PBEsol gives perovskite (CaTiO3)_8 containing 6 substitutional Zr at Ti positions (one quasi-random cell, stress-free, space group P21, pseudocubic axes a ≤ b ≤ c) (remark: not checked against measurements) a unit-cell edge length a of 3.944 Å, a length of lattice vector b of 3.944 Å, a unit-cell dimension c of 3.966 Å, a unit-cell volume per formula unit (V/Z) of 61.66 Å³, an average bond angle at the anions bridging octahedra of 146.5 ° and a maximum lattice angle deviation from 90° of 1.9 °.

r2SCAN predicts that B3-type AlN with Cr at 33.3% cation-site occupancy (stress-free, one quasi-random Al32Cr16N48 cell) (remark: not checked against measurements; an electronic state is unsure) has a unit-cell edge length a of 4.411 Å.

r2SCAN gives polar o-HfO2 co-doped on the cation sublattice with Gd (6.25%) and Nb (6.25%) (stress-free, one quasi-random Hf28Gd2Nb2O64 cell) (remark: not checked against measurements) a unit-cell edge length a of 5.262 Å, a unit-cell dimension along the b axis of 5.050 Å and a cell length c of 5.077 Å.

PBEsol predicts that wurtzite GaN with Mg on 16.7% of the cation sites and Hf on 16.7% of the cation sites ((0001) film at +2% biaxial strain, one quasi-random Ga32Mg8Hf8N48 cell) (remark: not checked against measurements) has a unit-cell edge length a of 3.348 Å and a cell length c of 5.119 Å.

When Ga6La (P4/nbm) is measured, a = 6.094, c = 7.692 Å (Ga6Pu type). r2SCAN predicts that Ga6La [P4/nbm, tetragonal] has a lattice parameter along the a axis of 6.083 Å and a cell length c of 7.682 Å.

r2SCAN gives Ir3Hf5 [P63/mcm, hexagonal] a lattice parameter along the a axis of 7.943 Å and a cell length c of 5.503 Å.

PBEsol gives perovskite SrTiO3:La,Al (1 La_Sr + 1 Al_Ti per 4 f.u.) (lowest arrangement found, (111) film at 0% biaxial strain, space group P1, pseudocubic axes a ≤ b ≤ c) (remark: not checked against measurements; for one orientation of the dopants) a unit-cell edge length a of 3.848 Å, a length of lattice vector b of 3.855 Å, a unit-cell dimension c of 3.878 Å, a unit-cell volume per formula unit (V/Z) of 57.53 Å³, an average bond angle at the anions bridging octahedra of 169.5 ° and a maximum lattice angle deviation from 90° of 0.2 °.

r2SCAN+rVV10 gives the 180-degree domain wall lying in (010) in ferroelectric Pca21 Hf0.964Si0.036O2 (with the tetragonal pattern reversed and the polar layers in register, which is locally Pbca, one random arrangement of 168 sites) a lattice parameter a of a single domain of 5.254 Å, a lattice constant b (of a single domain) of 4.997 Å and a unit-cell parameter c in the single-domain state of 5.032 Å.

LDA gives cation-deficient wurtzite Al0.75Sc0.25N with 2.08% of cation sites vacant to compensate Zr on 6.25% of cation sites ((0001) film at -3% biaxial strain, one quasi-random Al32Sc12Zr3N48 cell) (remark: not checked against measurements) a unit-cell edge length a of 3.162 Å and a cell length c of 5.041 Å.

LDA gives polar o-phase Hf0.5Zr0.5O2 (Pca2_1) doped with Y on 6.25% of cation sites, with 1.56% of the O sites vacant for charge compensation and a further 1.56% vacant uncompensated (stress-free, one quasi-random Hf15Zr15Y2O62 cell) (remark: not checked against measurements) a unit-cell edge length a of 5.209 Å, a unit-cell dimension along the b axis of 5.012 Å and a cell length c of 5.033 Å.

r2SCAN+rVV10 gives anatase TiO2 with 1 Be for Ti and 1 interstitial Be in 16 formula units (lowest arrangement found, stress-free, space group P1, the ideal anatase cell's axes a ≤ b) (remark: not checked against measurements) a unit-cell edge length a of 3.772 Å, a length of lattice vector b of 3.779 Å, a unit-cell dimension c of 9.526 Å, a unit-cell volume per formula unit (V/Z) of 33.94 Å³ and a maximum lattice angle deviation from 90° of 0.1 °.

PBEsol predicts that wurtzite-structure Al0.67Sc0.33N with 16.7% of its cation sites occupied by Lu (stress-free, one quasi-random Al24Sc16Lu8N48 cell) (remark: not checked against measurements) has a unit-cell edge length a of 3.403 Å and a cell length c of 4.897 Å.

r2SCAN+rVV10 predicts that rock salt AlN with Gd on 16.7% of the cation sites (stress-free, one quasi-random Al40Gd8N48 cell) (remark: not checked against measurements) has a unit-cell edge length a of 4.267 Å.

PBEsol predicts that wurtzite AlN with Mg on 4.17% of the cation sites and O on 4.17% of the anion sites (stress-free, one quasi-random Al46Mg2N46O2 cell) (remark: not checked against measurements) has a unit-cell edge length a of 3.122 Å and a cell length c of 4.986 Å.

PBEsol predicts that layered hexagonal phase of AlN with a chromium cation fraction of 41.7%, constrained to stay flat (stress-free, one quasi-random Al28Cr20N48 cell) (remark: not checked against measurements; an electronic state is unsure) has a unit-cell edge length a of 3.345 Å and a cell length c of 4.094 Å.

r2SCAN+rVV10 gives TiO2 anatase ((001) film strained 50% of the way to the lattice of SrVO3, space group I41/amd, the ideal anatase cell's axes a ≤ b) (remark: not checked against measurements) a unit-cell edge length a of 3.797 Å, a length of lattice vector b of 3.797 Å, a unit-cell dimension c of 9.449 Å and a unit-cell volume per formula unit (V/Z) of 34.05 Å³.

LDA predicts that polar orthorhombic (Pca21) HfO2 with Si on 3.12% of the cation sites and uncompensated vacancies on 3.12% of the O sites (stress-free, one quasi-random Hf31SiO62 cell) (remark: not checked against measurements) has a unit-cell edge length a of 5.179 Å, a unit-cell dimension along the b axis of 4.957 Å and a cell length c of 4.958 Å.

PBEsol predicts that polar orthorhombic (Pca21) Hf0.5Zr0.5O2 with Gd on 3.12% of the cation sites, Ga on 3.12% of the cation sites and compensating vacancies on 1.56% of the O sites (stress-free, one quasi-random Hf15Zr15GdGaO63 cell) (remark: not checked against measurements) has a unit-cell edge length a of 5.239 Å, a unit-cell dimension along the b axis of 5.044 Å and a cell length c of 5.072 Å.

LDA gives polar Pca2₁ HfO2 with anion-site N at 3.12% and charge-compensating O vacancies at 1.56% of the O sites (stress-free, Hf32O61N2 cell) (remark: not checked against measurements) a unit-cell edge length a of 5.178 Å, a unit-cell dimension along the b axis of 4.980 Å and a cell length c of 5.016 Å.

r2SCAN+rVV10 predicts that Ca/O co-substituted zinc-blende Al0.67Sc0.33N with cation-site Ca and anion-site O fractions of 8.33% and 8.33% respectively (stress-free, one quasi-random Al28Sc16Ca4N44O4 cell) (remark: not checked against measurements) has a unit-cell edge length a of 4.592 Å.

r2SCAN gives layered hexagonal phase of AlN with a boron cation fraction of 25%, constrained to stay flat (stress-free, one quasi-random Al36B12N48 cell) (remark: not checked against measurements) a unit-cell edge length a of 3.042 Å and a cell length c of 4.727 Å.

r2SCAN gives GaN in the NaCl (B1) structure containing 50% scandium on the metal sites (stress-free, one quasi-random Ga24Sc24N48 cell) a unit-cell edge length a of 4.372 Å.

r2SCAN predicts that rock salt Al0.67Sc0.33N with Y on 4.17% of the cation sites (stress-free, one quasi-random Al30Sc16Y2N48 cell) (remark: not checked against measurements) has a unit-cell edge length a of 4.263 Å.

PBEsol gives anatase TiO2 with 1 Mg for Ti and 2 F for O in 8 formula units (lowest arrangement found, stress-free, space group Cm, the ideal anatase cell's axes a ≤ b) (remark: not checked against measurements) a unit-cell edge length a of 3.766 Å, a length of lattice vector b of 3.842 Å, a unit-cell dimension c of 9.542 Å, a unit-cell volume per formula unit (V/Z) of 34.51 Å³ and a maximum lattice angle deviation from 90° of 0.1 °.

r2SCAN+rVV10 gives an anatase TiO2 supercell of 16 formula units with 1 Mg substituting for Ti and 2 F for O (lowest arrangement found, stress-free, space group C2, the ideal anatase cell's axes a ≤ b) (remark: not checked against measurements) a unit-cell edge length a of 3.782 Å, a length of lattice vector b of 3.782 Å, a unit-cell dimension c of 9.544 Å and a unit-cell volume per formula unit (V/Z) of 34.13 Å³.

LDA gives wurtzite AlN alloyed with Be and Hf at 16.7% and 16.7% of the cation sites, respectively (stress-free, one quasi-random Al32Be8Hf8N48 cell) (remark: not checked against measurements) a unit-cell edge length a of 3.147 Å and a cell length c of 4.848 Å.

PBEsol predicts that wurtzite AlN with Mg on 16.7% of the cation sites and Ta on 8.33% of the cation sites ((0001) film at +2% biaxial strain, one quasi-random Al36Mg8Ta4N48 cell) (remark: not checked against measurements) has a unit-cell edge length a of 3.252 Å and a cell length c of 4.936 Å.

As measured, AuLi2Sb (F-43m) has a = 6.442 Å (Li2EX series). r2SCAN gives AuLi2Sb [F-43m, cubic] (remark: the lattice has imaginary phonons at 295 K in one or more functionals) a lattice parameter along the a axis of 6.554 Å.

LDA gives wurtzite ZnO with Y on 8.33% of the cation sites and compensating vacancies on 4.17% of the cation sites (stress-free, one quasi-random Zn42Y4O48 cell) (remark: not checked against measurements) a unit-cell edge length a of 3.197 Å and a cell length c of 5.184 Å.

LDA predicts that layered hexagonal (held flat) AlN with B on 8.33% of the cation sites (clamped to the wurtzite phase's (0001) plane at -3% biaxial strain, one quasi-random Al44B4N48 cell) (remark: not checked against measurements) has a unit-cell edge length a of 2.954 Å and a cell length c of 4.914 Å.

LDA predicts that layered hexagonal phase of Al0.67Sc0.33N with a lanthanum cation fraction of 4.17%, constrained to stay flat (stress-free, one quasi-random Al30Sc16La2N48 cell) (remark: not checked against measurements) has a unit-cell edge length a of 3.444 Å and a cell length c of 4.316 Å.

In the lab, PdLa (Cmcm) shows a = 3.947, b = 11.036, c = 4.663 Å (Guinier powder diffraction, on the paper's own axes). r2SCAN gives PdLa [Cmcm, orthorhombic] a lattice parameter along the a axis of 3.9721 Å, a length of lattice vector b of 11.115 Å and a cell length c of 4.6434 Å.